Simulation summary

At the HSE level, SrVF6 (space group R-3m) (+1% biaxial strain in the (11-20) plane) shows a unit-cell parameter a of 7.223 Å, a c of 6.992 Å, a density of 4.043 g/cm3, an average nearest-neighbor distance ⟨dNN⟩ of 1.930 Å, a shortest bond length from F to its first coordination sphere of 1.803 Å and a longest center-to-vertex distance in the F coordination polyhedron of 1.850 Å.
At the r²SCAN level, Mo3WO12 (space group P1) shows a unit-cell parameter a of 5.143 Å, a unit-cell parameter b of 5.277 Å, a c of 7.790 Å, a density of 5.213 g/cm3 and an average nearest-neighbor distance ⟨dNN⟩ of 1.759 Å.
Experiment gives AuSn (P63/mmc) a = 4.314, c = 5.512 Å (NiAs type) and a density of 11.833 g/cm³ (287.8 K, specific gravity of alloy at this composition). According to r²SCAN, delta-AuSn (space group No. 194) has a unit-cell parameter a of 4.357 Å, a c of 5.595 Å, a density of 11.39 g/cm3, an average nearest-neighbor distance ⟨dNN⟩ of 2.838 Å, a shortest bond length from Au to its first coordination sphere of 2.798 Å and a longest center-to-vertex distance in the Au coordination polyhedron of 2.878 Å.
At the r²SCAN level, GeSi3 (space group R-3) shows a unit-cell parameter a of 9.510 Å, a c of 5.809 Å, a density of 3.436 g/cm3, an average nearest-neighbor distance ⟨dNN⟩ of 2.345 Å, a shortest bond length from Si to its first coordination sphere of 2.317 Å and a longest center-to-vertex distance in the Si coordination polyhedron of 2.446 Å.
Experimentally, unstrained GeO2 (alpha-quartz type, P3221) has a = 4.987, c = 5.652 Å (300 K, diffraction). Experimentally, unstrained GeO2 (trigonal, C8 type, P3121) has a density of 4.23 g/cm³. According to r²SCAN, α-quartz germanium dioxide (-1.5% biaxial strain in the (0001) plane) has a unit-cell parameter a of 4.913 Å, a c of 5.714 Å, a density of 4.363 g/cm3, an average nearest-neighbor distance ⟨dNN⟩ of 1.742 Å, a shortest bond length from O to its first coordination sphere of 1.742 Å and a longest center-to-vertex distance in the O coordination polyhedron of 1.749 Å.
At the r²SCAN level, YCuSnSe2S (space group No. 9) (+2.4% biaxial strain in the (100) plane) shows a unit-cell parameter a of 4.056 Å, a unit-cell parameter b of 13.51 Å, a c of 10.89 Å, a density of 5.136 g/cm3, an average nearest-neighbor distance ⟨dNN⟩ of 2.496 Å and a shortest bond length from Cu to its first coordination sphere of 2.318 Å.
Experimentally, Mn2N (P63/mmc) has a = 2.83 Å (ζ, hP3). Experimentally, Mn2N (phase not stated) has a density of 6.51 g/cm³ (X-ray). At the r²SCAN level, dimanganese nitride (Mn2N) (space group No. 194) shows a unit-cell parameter a of 2.606 Å, a c of 8.761 Å, a density of 7.984 g/cm3, an average nearest-neighbor distance ⟨dNN⟩ of 1.946 Å, a shortest bond length from N to its first coordination sphere of 1.946 Å and a longest center-to-vertex distance in the N coordination polyhedron of 1.946 Å.
At the HSE level, CdZn4Se2Te3 (space group R3m) (+2% uniaxial strain along [1-100]) shows a unit-cell parameter a of 4.330 Å, a c of 52.48 Å, a density of 5.421 g/cm3, an average nearest-neighbor distance ⟨dNN⟩ of 2.578 Å, a shortest bond length from Te to its first coordination sphere of 2.645 Å and a longest center-to-vertex distance in the Te coordination polyhedron of 2.808 Å.
At the HSE level, Mg3Nb2O8 (space group No. 12) (-1.5% uniaxial strain along [001]) shows a unit-cell parameter a of 10.47 Å, a unit-cell parameter b of 6.108 Å, a c of 5.101 Å, a density of 4.222 g/cm3, an average nearest-neighbor distance ⟨dNN⟩ of 1.896 Å and a shortest bond length from Nb to its first coordination sphere of 1.826 Å.
According to r²SCAN, ZrCo2As2 (space group No. 139) has a unit-cell parameter a of 3.838 Å, a c of 9.866 Å, a density of 8.204 g/cm3 and an average nearest-neighbor distance ⟨dNN⟩ of 2.417 Å.
At the r²SCAN level, ordered LiSn0.5Ge0.5Se1.5S0.5 (space group No. 8) shows a unit-cell parameter a of 8.503 Å, a unit-cell parameter b of 9.619 Å, a c of 6.095 Å, a density of 4.068 g/cm3, an average nearest-neighbor distance ⟨dNN⟩ of 2.403 Å and a lattice parameter β (conventional cell) of 129.1 degrees.
At the r²SCAN level, Ta4Rh (space group No. 87) shows a unit-cell parameter a of 7.176 Å, a c of 3.315 Å, a density of 16.08 g/cm3 and an average nearest-neighbor distance ⟨dNN⟩ of 2.799 Å.
According to r²SCAN, ScBi2SbS6 (space group P1) (-1.2% uniaxial strain along [001]) has a unit-cell parameter a of 8.125 Å, a unit-cell parameter b of 8.153 Å, a c of 8.054 Å, a density of 4.898 g/cm3, an average nearest-neighbor distance ⟨dNN⟩ of 2.552 Å and a shortest bond length from S to its first coordination sphere of 2.457 Å.
According to r²SCAN, ZrSiC2 (space group R3m) has a unit-cell parameter a of 3.315 Å, a c of 33.64 Å, a density of 4.462 g/cm3 and an average nearest-neighbor distance ⟨dNN⟩ of 1.988 Å.
According to GGA-PBEsol, MnFe2Ni (space group No. 139) (remark: doubtful) has a unit-cell parameter a of 3.455 Å, a c of 7.150 Å, a density of 8.769 g/cm3, an average nearest-neighbor distance ⟨dNN⟩ of 2.443 Å, a shortest bond length from Fe to its first coordination sphere of 2.443 Å and a longest center-to-vertex distance in the Fe coordination polyhedron of 2.486 Å.
Measurements on Ga2Se2Te (I41md) find a = 7.261, c = 10.72 Å (diffraction). According to r²SCAN, Ga2Se2Te (space group I41md) has a unit-cell parameter a of 7.342 Å, a c of 10.82 Å, a density of 4.838 g/cm3, an average nearest-neighbor distance ⟨dNN⟩ of 2.453 Å, a shortest bond length from Te to its first coordination sphere of 2.569 Å and a longest center-to-vertex distance in the Te coordination polyhedron of 2.569 Å.